Measurements on As (Cmce) at ambient pressure find a volume of 22.43 Å³/atom (diffraction). We ran PBE+D3(BJ) on black As (under 2 GPa) and found that its volume is 20.6 Å³ per atom.

In experiments on PbHfO3 (Pbam), the volume is 13.97 Å³/atom (diffraction). We ran DFT-LDA on cubic perovskite PbHfO₃ and found that its volume is 13.4 Å³ per atom.

When NbRu₂IrO₈ (No. 44) (under 10 GPa) is calculated with DFT (PBEsol), the volume is 10.4 Å³ per atom.

When Pt₃Cd₃Ge₂ (No. 25) is calculated with PET-OMAD-S (machine-learned potential) (remark: doubtful: it relaxed to a cell whose proportions differ from the given one's by over 8%), the volume is 18.4 Å³ per atom.

When ZrSn₃O₈ (No. 42) (under 3 GPa) is calculated with DFT (PBEsol), the volume is 28.5 Å³ per atom.

When LiGdOS (No. 129) (+0.5% biaxial strain parallel to (001)) is calculated with DFT (PBE), the volume is 16.3 Å³ per atom.

We ran r2SCAN+D3(BJ)-ATM on HfPt₃SSe₇ (No. 6) (remark: doubtful: it relaxed to a cell whose proportions differ from the given one's by over 8%) and found that its volume is 22.7 Å³ per atom.

When Nb2AsP (Pc) (-0.75% uniaxial strain along [001]) is calculated with DFT (PBEsol), the volume is 16.3 Å³ per atom.

When ordered Ge₀.₂₅Si₀.₇₅ (No. 160) is calculated with DFT (PBE), the volume is 21.1 Å³ per atom.

Measurements on LiMnPO4 (Pnma) find a volume of 10.81 Å³/atom (diffraction). We ran SevenNet-0 (machine-learned potential) on LiMnPO4 (Pnma) (remark: not the ground state) and found that its volume is 11.2 Å³ per atom.

We ran DFT (PBEsol) on ordered K₀.₅Li₀.₅Te (No. 194) (under 3 GPa) and found that its volume is 29.9 Å³ per atom.

Experimentally, FeB (Pnma) has a volume of 8.23 Å³/atom (300 K, diffraction). When FeB (No. 62) is calculated with DFT (PBEsol), the volume is 7.7 Å³ per atom.